{"compound": "B₂PN", "system": "atomically thin sheet", "method": "PBE", "lattice parameter along the a axis [Å]": 2.864, "mean nearest-neighbour distance [Å]": 1.564, "thickness t measured between outermost atomic centres [Å]": 0.000, "N–neighbour distance averaged over the 3 closest atoms [Å]": 1.524, "P–neighbour distance averaged over the 3 closest atoms [Å]": 1.810}
{"compound": "BN", "space_group": "#42", "system": "atomically thin sheet, 3 layers", "method": "rSCAN", "CBM depth below vacuum [eV]": 1.67, "measured": "BN (cubic, F-43m): electron affinity -0.3 eV"}
{"compound": "(100) ordered W₀.₆Mo₀.₄ surface", "space_group": "#12", "system": "12.8 Å film", "method": "LDA", "mean nearest-neighbour distance [Å]": 2.614, "slab thickness d between the centres of the outermost atoms [Å]": 11.16, "minimum nearest-neighbour distance [Å]": 2.530}
{"compound": "Ga₃Sb₂P", "space_group": "#44", "method": "PBEsol", "V/N [Å^3/atom]": 25.4}
{"compound": "(100) ordered Mg₀.₅Zn₀.₅O surface", "space_group": "#31", "system": "5.0 Å film", "method": "PBE", "calculated minimum vertical band gap [eV]": 2.243, "measured": "Mg0.5Zn0.5O (alloy, P63mc): band gap 4.5 eV (film)"}
{"compound": "cesium palladium iodide (Cs₂PdI₆)", "space_group": "#139", "system": "(100) slab, 4.4 Å film", "method": "r²SCAN", "CBM depth below vacuum [eV]": 4.85}
{"compound": "BP", "space_group": "#44", "system": "As_{P}, under -1.2% of biaxial strain in the (110) plane, 1 in 16", "method": "mBJ", "calculated widest gap in the density of states around EF [eV]": 1.824, "calculated energy gap between occupied and unoccupied states [eV]": 1.824, "measured": "undoped BP (F-43m): band gap 2.0 eV (300 K)"}
{"compound": "sodium bismuth titanium oxide (NaBiTi₂O₆)", "space_group": "#146", "system": "Bi_{Ti} (q = 0) (6-fold site), 40-atom cell, from the pure elements", "method": "r²SCAN", "E_f [eV]": 8.22}